Calculated properties

Task: estimate the DFT-HSE06 result for BIn2N4Sc (Pm, #6).
Answer: calculated smallest direct gap 1.887 eV

Task: estimate the DFT-PBE result for GaAlP2 (Pmn21) (on the lattice of GaAlAs2).
Answer: mean distance to the nearest neighbour 2.481 Å and mean distance from the P site to its 4 nearest neighbours 2.486 Å

Q: What does DFT-PBEsol give for CNTaZr (P3m1, #156)?
A: The volume is 11.7 Å³/atom.

Q: What does ADP (force field) give for Nb5Zr (P2/m, #10)?
A: The shear modulus (Hill average) is 47.27 GPa and the Young's modulus (Hill average) is 125.0 GPa.

Q: What does PBE+D4 give for NaCl-type AsLa?
A: The shear modulus (Hill average) is 43.95 GPa, the Young's modulus (Hill average) is 109.2 GPa, the elastic constant C11 is 170.6 GPa, the elastic constant C12 is 20.39 GPa and the elastic constant C44 is 30.22 GPa.

Q: What does DFT-PBE give for Sn2Ge3Se3Te2 (R3m) (+1.2% uniaxial strain along [010])?
A: The volume is 27.8 Å³/atom.

Task: estimate the DFT-r2SCAN result for CSi3 (P3m1, #156).
Answer: density of states within about 0.2 eV of the Fermi level 0.201 states/eV per atom and mean Fermi velocity 5.583 10⁵ m/s

Q: What does DFT-r2SCAN give for N5V4Zr (Immm, #71) ([100] axis strained uniaxially by +1.2%)?
A: The density of states within about 0.2 eV of the Fermi level is 0.675 states/eV per atom and the uniaxial stress, positive in tension is 4.497 GPa.

Q: What does DFT-PBE give for hafnon (HfO4Si) ([100] axis strained uniaxially by +1.2%)?
A: The volume is 11.2 Å³/atom.
In experiments on unstrained HfO4Si (I41/amd), the volume is 10.73 Å³/atom (diffraction).

Task: estimate the DFT-r2SCAN result for GeO8Si2Zr (C2/m, #12).
Answer: shortest distance from Ge to its first shell of neighbours 1.873 Å and longest distance from Ge to its first shell of neighbours 1.940 Å

Task: estimate the PET-OMat-S (machine-learned potential) result for MgSn (R-3m, #166) (remark: doubtful: it relaxed to a cell whose proportions differ from the given one's by over 8%).
Answer: volume 24.6 Å³/atom

Q: What does r²SCAN+rVV10 give for CdMnSe2 (I4_1/amd, #141) (remark: doubtful: it includes the strain energy of another functional's geometry)?
A: The formation energy is -0.77 eV/atom.

Q: What does DFT-r2SCAN give for C6Ta5Zr (P-3m1, #164) ([11-20] axis strained uniaxially by +1%)?
A: The density of states within about 0.4 eV of the Fermi level is 0.286 states/eV per atom, the energy relative to the unstrained cell is 1.836 meV/atom and the uniaxial stress, positive in tension is 4.996 GPa.

Task: estimate the DFT-PBE result for O5SbTa (Cmcm, #63) (remark: doubtful: it includes the strain energy of another functional's geometry).
Answer: formation energy -1.73 eV/atom

Task: estimate the DFT-PBEsol result for PtNi5 (Cmmm) (spins ferromagnetic) (remark: doubtful: it includes the strain energy of another functional's geometry).
Answer: formation energy -0.02 eV/atom

Task: estimate the DFT-PBE result for zinc-blende ZnS (F-43m).
Answer: shear modulus (Hill average) 33.25 GPa, Young's modulus (Hill average) 86.14 GPa, elastic constant C11 97.35 GPa, elastic constant C12 56.45 GPa and elastic constant C44 46.06 GPa
Measurements on ZnS (F-43m) find a shear modulus of 33 GPa (cubic, 293 K, polycrystal average from single-crystal data), a Young's modulus of 74.5 GPa (Cleartran), a C11 of 107.9 GPa (cubic, single crystal, 298 K), a C12 of 65 GPa (sphalerite, single crystal, 298 K) and a C44 of 46.2 GPa (cubic ZnS structure).

Q: What does DFT-PBE give for MnP-type FeP (Pnma, #62) (-1% (010) biaxial strain)?
A: The largest spin moment on one atom is 0.651 μB and the mean in-plane stress, positive in tension is -4.228 GPa.
Experimentally, unstrained FeP (MnP-type orthorhombic, helimagnetic, Pnma) has an ordered moment of 0.37 μB (for Fe, neutron diffraction).

Task: estimate the DFT-PBEsol result for AsBGaSb (R3m, #160) (at a pressure of 1 GPa).
Answer: lattice constant a 3.284 Å, lattice constant c 24.58 Å, density 6.016 g/cm³, mean distance to the nearest neighbour 2.244 Å and mean distance from the Ga site to its first shell of neighbours 2.627 Å

Task: estimate the DFT-PBEsol result for O3Y2 (P6/mmm, #191).
Answer: static dielectric constant 11.1
In experiments on O3Y2 (cubic, Ia-3), the static permittivity is 15.

Task: estimate the MACE-MPA-0 (machine-learned potential) result for NNi4 (P-43m, #215).
Answer: lowest optical phonon at the zone centre (negative if imaginary) 115.7 cm⁻¹

Q: What does PET-OMat-S+D3(BJ) (machine-learned potential) give for BiCaMg2P (P3m1, #156)?
A: The formation energy is -0.69 eV/atom.

Q: What does revPBE give for θ-Ni2Si (P63/mmc) (at 10 GPa) (remark: doubtful: the average over energy may be far from the value at the Fermi level itself, and can even change the other way)?
A: The density of states within about 0.2 eV of the Fermi level is 0.572 states/eV per atom.

Task: estimate the HSE06@PBE result for Mo2S3Se (P3m1) (+3.6% uniaxial strain along [1-100]).
Answer: calculated smallest direct gap 1.762 eV

Task: estimate the DFT-r2SCAN result for C2TaW3 (P6_3/mmc, #194).
Answer: density of states within about 0.4 eV of the Fermi level 0.610 states/eV per atom